Computed values

crystal  space group  case  theory  remark  calculated direct gap Eg,dir [eV]  experiment
NbInBa2O6  P4/mmm  P = 3 GPa  DFT (PBE)  doubtful: the gap is so narrow that the bands may be crossed or inverted  1.437  -
Hg2Pb2SSe3  Pm  -  DFT (PBE)  -  0.533  -
ScInSeTe2  R3m  -  DFT-LDA  doubtful: the gap is so narrow that the bands may be crossed or inverted  1.191  -
Al2In3Sb5  R3m  P = 1.5 GPa  LAK  -  0.879  -
ZnMgO2  P3m1  P = 5 GPa  GW (G0W0@PBE)  -  3.544  ZnMgO2 (alloy, P63mc): band gap 4.5 eV (film)
Bi2Sb2Se3Te3  Pm  -0.5% (001) biaxial strain  PBEsol+D3  doubtful: the gap is so narrow that the bands may be crossed or inverted  0.146  -
Ba2ZrSi2O8  P4bm  +3% biaxial strain in the (001) plane  TPSS  -  4.742  -
InP  -  -  r2SCAN meta-GGA  -  1.038  band gap 1.35 eV (cubic (-43m))
CdI2-type HfS2  -  +1.5% (0001) biaxial strain  DFT (PBE)  -  1.748  -
TaPb2ScO6  P4/mmm  -  WC  -  1.891  -
Hf5S6Se4  Cm  -3% biaxial strain in the (001) plane, other dimensions held  PBE+D3(BJ)  doubtful: the gap is so narrow that the bands may be crossed or inverted  0.389  -
rock-salt PbTe  Fm-3m  -  DFT (PBEsol)  -  0.653  smallest direct gap 0.32 eV (rocksalt, 300 K, direct)